DFT results

LDA run on AlB3P2As2 in R3m finished: calculated gap between the highest occupied and lowest unoccupied levels = 0.141 eV
PET-OMat-S (machine-learned potential) run on Ba2Fe4P3Br3 in Amm2, #38 finished: ΔHf = -0.64 eV per atom
HSE06@PBE run on ordered SnS1.75Se0.25 in P1, #1, Te-for-S substitution (site 4 of 7), 1 in 14 finished: calculated largest energy gap near the Fermi level = 1.383 eV, calculated gap between the highest occupied and lowest unoccupied levels = 1.383 eV
PBEsol run on ordered Hf0.5Zr0.5Sn0.5Ge0.5O4 in Pm, #6 finished: average electron effective mass = 0.38 m_0
PBEsol run on Sc2CO in P-6m2, (11-20) surface, 5.7 Å film finished: calculated electronic band gap = 0.31 eV
PBE+D3(BJ) run on BiSbSeTe2 in C2/m, #12, freestanding sheet, 2 layers finished: ionization potential = 4.92 eV
PBE run on CaCdPCl in Pmm2, #25, S-for-Cl substitution, 25% S finished: lattice constant a = 4.315 angstrom, b lattice parameter = 5.336 angstrom, lattice parameter c = 4.180 angstrom, change in average atomic volume = -0.897 %
PBEsol run on Ir3Pt(0001) surface in P63/mmc, #194, 9.0 Å film finished: γ_surf = 2.21 J/m²
r2SCAN run on ordered SnS0.5Se1.5 in P21/m, #11, freestanding sheet, 3 layers finished: calculated electronic band gap = 1.10 eV
PBEsol run on CoMnCTe in Pmn21, #31, As-for-C substitution, 1 in 8 finished: lattice constant a = 2.995 angstrom, b lattice parameter = 6.865 angstrom, lattice parameter c = 5.445 angstrom, avg. dopant–NN distance (5 neighbors) = 2.418 angstrom, change in average atomic volume = 2.804 %
PBE+D3(BJ) run on NbWSe3Te in P3m1, #156, neutral O interstitial, 24-atom cell finished: N(E) within ~0.4 eV of EF = 0.275 states/eV per atom
PW91 run on Ba4HfO6 in R-3c, #167 (remark: doubtful: it includes the strain energy of another functional's geometry) finished: ΔHf = -2.98 eV per atom
PET-OMAD-S (machine-learned potential) run on NbWO4 in Cmmm finished: frequency of the lowest Γ-point optical mode (negative values denote imaginary frequencies) = 127.7 cm⁻¹
B3LYP+D3(BJ)-ATM run on cubic perovskite SrTiO3 finished: calculated largest energy gap near the Fermi level = 3.666 eV, calculated gap between the highest occupied and lowest unoccupied levels = 3.666 eV [experiment: band gap = 3.2 eV (powder, photoelectrochemical photocurrent spectrum)]
PBEsol run on fcc Ti(110) surface, 7.2 Å film finished: N(E) within ~0.2 eV of EF = 1.638 states/eV per atom
PET-OMAD-S+D3(BJ) (machine-learned potential) run on ZrSn3Se8 in P-3m1, #164 finished: average volume per atom = 23.6 Å^3/atom